Computed values

* NiCr2S4 [C2/m, #12]: r2SCAN average phonon frequency of the Ni atoms 153 cm⁻¹, average phonon frequency of the Cr atoms 228 cm⁻¹, average phonon frequency of the S atoms 274 cm⁻¹
* NiSiTe [Pca21]: r2SCAN average phonon frequency of the Ni atoms 210 cm⁻¹, average phonon frequency of the Si atoms 265 cm⁻¹, average phonon frequency of the Te atoms 135 cm⁻¹
* BaCa2Te3 [P-3m1, #164]: r2SCAN+rVV10 average phonon frequency of the Ba atoms 87 cm⁻¹, average phonon frequency of the Ca atoms 153 cm⁻¹, average phonon frequency of the Te atoms 89 cm⁻¹
* orthorhombic PdS2 [Pbca, #61]: r2SCAN+rVV10 DOS-weighted average phonon frequency ωav 245 cm⁻¹, Debye temperature from the mean lattice vibrational frequency 470 K, largest phonon band gap 67 cm⁻¹, zero-point energy correction 45.5 meV atom⁻¹, gravimetric heat capacity at constant volume (298 K) 0.383 J/g·K
* Sb2TeSe2 [R3m, #160]: r2SCAN+rVV10 average phonon frequency of the Sb atoms 93 cm⁻¹, average phonon frequency of the Te atoms 97 cm⁻¹, average phonon frequency of the Se atoms 112 cm⁻¹
* Sc2Rh4ZnGa [P4/mmm, #123]: r2SCAN average phonon frequency of the Sc atoms 232 cm⁻¹, average phonon frequency of the Rh atoms 148 cm⁻¹, average phonon frequency of the Zn atoms 163 cm⁻¹, average phonon frequency of the Ga atoms 163 cm⁻¹
* Lu2Cu(SO4)2(TeO3)2 [P-1, #2]: r2SCAN average phonon frequency of the Lu atoms 128 cm⁻¹, average phonon frequency of the Cu atoms 208 cm⁻¹, average phonon frequency of the Te atoms 183 cm⁻¹, average phonon frequency of the S atoms 690 cm⁻¹, average phonon frequency of the O atoms 479 cm⁻¹
* Sr3Ga2N4 [Pnna]: r2SCAN average phonon frequency of the Sr atoms 132 cm⁻¹, average phonon frequency of the Ga atoms 224 cm⁻¹, average phonon frequency of the N atoms 426 cm⁻¹
* HgSnS [P21/m]: r2SCAN+rVV10 average phonon frequency of the Hg atoms 40 cm⁻¹, average phonon frequency of the Sn atoms 92 cm⁻¹, average phonon frequency of the S atoms 197 cm⁻¹
* NaBH4 [P42/nmc, #137]: r2SCAN average phonon frequency of the Na atoms 129 cm⁻¹, average phonon frequency of the B atoms 558 cm⁻¹, average phonon frequency of the H atoms 1306 cm⁻¹
* ScBr3 [R-3, #148]: r2SCAN+rVV10 average phonon frequency of the Sc atoms 214 cm⁻¹, average phonon frequency of the Br atoms 111 cm⁻¹
* CoInF5 [C2/c, #15]: r2SCAN+U average phonon frequency of the Co atoms 229 cm⁻¹, average phonon frequency of the In atoms 179 cm⁻¹, average phonon frequency of the F atoms 283 cm⁻¹
* breathing pyrochlore CuInCr4Se8: r2SCAN DOS-weighted average phonon frequency ωav 173 cm⁻¹, Debye temperature from the mean lattice vibrational frequency 331 K, largest phonon band gap 16 cm⁻¹, zero-point energy correction 32.1 meV atom⁻¹, gravimetric heat capacity at constant volume (298 K) 0.321 J/g·K
* La3Al5S12 [Ia-3d]: r2SCAN average phonon frequency of the La atoms 109 cm⁻¹, average phonon frequency of the Al atoms 299 cm⁻¹, average phonon frequency of the S atoms 246 cm⁻¹
* ilmenite-type CaSnO3: r2SCAN average phonon frequency of the Ca atoms 231 cm⁻¹, average phonon frequency of the Sn atoms 210 cm⁻¹, average phonon frequency of the O atoms 430 cm⁻¹
* C54 RuAl2: r2SCAN DOS-weighted average phonon frequency ωav 275 cm⁻¹, Debye temperature from the mean lattice vibrational frequency 528 K, largest phonon band gap 0 cm⁻¹, zero-point energy correction 51.2 meV atom⁻¹, gravimetric heat capacity at constant volume (298 K) 0.413 J/g·K; vs experiment: Debye temperature 520 K (orthorhombic TiSi2 type, ceramic, from elastic constants, ultrasonic pulse echo)
* LiCaAs [Pnma, #62]: r2SCAN average phonon frequency of the Li atoms 338 cm⁻¹, average phonon frequency of the Ca atoms 169 cm⁻¹, average phonon frequency of the As atoms 135 cm⁻¹
* NaBaAlS3 [Pnma, #62]: r2SCAN average phonon frequency of the Na atoms 133 cm⁻¹, average phonon frequency of the Ba atoms 85 cm⁻¹, average phonon frequency of the Al atoms 338 cm⁻¹, average phonon frequency of the S atoms 219 cm⁻¹
* AgBiOTe [P4/nmm, #129]: r2SCAN average phonon frequency of the Ag atoms 84 cm⁻¹, average phonon frequency of the Bi atoms 74 cm⁻¹, average phonon frequency of the O atoms 306 cm⁻¹, average phonon frequency of the Te atoms 93 cm⁻¹
* MgZrNi2Sb2 [I-42d, #122]: r2SCAN average phonon frequency of the Mg atoms 230 cm⁻¹, average phonon frequency of the Zr atoms 183 cm⁻¹, average phonon frequency of the Ni atoms 189 cm⁻¹, average phonon frequency of the Sb atoms 144 cm⁻¹
* RuAsP [P2/m, #10]: r2SCAN average phonon frequency of the Ru atoms 216 cm⁻¹, average phonon frequency of the As atoms 226 cm⁻¹, average phonon frequency of the P atoms 318 cm⁻¹
* Ba3LaBiS6 [R-3c, #167]: r2SCAN+rVV10 average phonon frequency of the Ba atoms 83 cm⁻¹, average phonon frequency of the La atoms 111 cm⁻¹, average phonon frequency of the Bi atoms 91 cm⁻¹, average phonon frequency of the S atoms 188 cm⁻¹
* Zr4Fe2N [Fd-3m, #227]: r2SCAN average phonon frequency of the Zr atoms 173 cm⁻¹, average phonon frequency of the Fe atoms 162 cm⁻¹, average phonon frequency of the N atoms 462 cm⁻¹
* Sr3TiV2O9 [C2, #5]: r2SCAN+U average phonon frequency of the Sr atoms 129 cm⁻¹, average phonon frequency of the Ti atoms 316 cm⁻¹, average phonon frequency of the V atoms 313 cm⁻¹, average phonon frequency of the O atoms 400 cm⁻¹
* Sr2Re6S11 [R-3c, #167]: r2SCAN average phonon frequency of the Sr atoms 84 cm⁻¹, average phonon frequency of the Re atoms 198 cm⁻¹, average phonon frequency of the S atoms 281 cm⁻¹
* EuCuSeF [P4/nmm]: r2SCAN average phonon frequency of the Eu atoms 98 cm⁻¹, average phonon frequency of the Cu atoms 88 cm⁻¹, average phonon frequency of the Se atoms 139 cm⁻¹, average phonon frequency of the F atoms 254 cm⁻¹
* BaMnIrO6 [P312, #149]: r2SCAN+U average phonon frequency of the Ba atoms 91 cm⁻¹, average phonon frequency of the Mn atoms 324 cm⁻¹, average phonon frequency of the Ir atoms 193 cm⁻¹, average phonon frequency of the O atoms 447 cm⁻¹
* BaDy2MnO5 [Pnma, #62]: r2SCAN+U average phonon frequency of the Ba atoms 93 cm⁻¹, average phonon frequency of the Dy atoms 144 cm⁻¹, average phonon frequency of the Mn atoms 233 cm⁻¹, average phonon frequency of the O atoms 367 cm⁻¹
* Tl2PaBr6 [P21/c]: r2SCAN+rVV10 average phonon frequency of the Tl atoms 37 cm⁻¹, average phonon frequency of the Pa atoms 102 cm⁻¹, average phonon frequency of the Br atoms 92 cm⁻¹
* Ba2Cu3O4F2 [I4/mmm]: r2SCAN DOS-weighted average phonon frequency ωav 246 cm⁻¹, Debye temperature from the mean lattice vibrational frequency 472 K, largest phonon band gap 0 cm⁻¹, zero-point energy correction 45.8 meV atom⁻¹, gravimetric heat capacity at constant volume (298 K) 0.417 J/g·K
* Lu2Si2O7 [P21/c, #14]: r2SCAN average phonon frequency of the Lu atoms 136 cm⁻¹, average phonon frequency of the Si atoms 596 cm⁻¹, average phonon frequency of the O atoms 497 cm⁻¹
* Rb8Ga5H15 [Fd-3]: r2SCAN average phonon frequency of the Rb atoms 61 cm⁻¹, average phonon frequency of the Ga atoms 142 cm⁻¹, average phonon frequency of the H atoms 841 cm⁻¹